BaSrTiZrO₆ [F4̄3m] by PBEsol -> lattice constant a 8.098 Å, density 5.754 g/cm³, mean distance to the nearest neighbour 2.157 Å
C₃Si₂ [R3m], biaxially strained by -1% in the (112̄0) plane by PBEsol -> strain normal to the (11-20) plane 0.396 %
Pb2CGe [P3m1] by MACE-MPA-0 (machine-learned potential) -> volume 25 Å³/atom
CuI [P3m1], -2% biaxial strain in the (0001) plane by PBE+D3 -> mean electron mass 0.23 m_e; vs measured: unstrained CuI (cubic (Td)): electron mass 0.3 m_e (single crystal)
BaMg₂Bi₂ [P3̄m1] by PBE0 -> calculated smallest direct gap 1.643 eV
rock salt titanium carbide [Fm3̄m] by LDA -> volume 10 Å³/atom; vs measured: volume 10.13 Å³/atom (diffraction)
CdSnO₂ [I4mm] by SevenNet-0+D3(BJ) (machine-learned potential) -> volume 18 Å³/atom
vacancy-ordered double perovskite Cs2TeCl6 [Fm-3m], -1% biaxial strain in the (001) plane by r2SCAN -> lowest optical phonon at the zone centre (negative if imaginary) 46.33 cm⁻¹, mean electronic relative permittivity 3.154, long-wavelength refractive index (mean over directions) 1.776, birefringence (extraordinary less ordinary index) 0.000
cubic cadmium selenide [F4̄3m] by r2SCAN+D4 -> volume 29 Å³/atom; vs measured: CdSe (P63mc): volume 28.05 Å³/atom (diffraction)
Lu2Cr12As7 [Pm] by PBE -> largest spin moment on one atom 2.820 μB
AuCu₂Sn [Amm2], biaxially strained by -0.5% in the (001) plane by LDA -> density of states within about 0.2 eV of the Fermi level 0.285 states/eV per atom
Ge₃Hf₃N₈ [R3] by PET-OMAD-S (machine-learned potential) -> energy of formation -0.8 eV/atom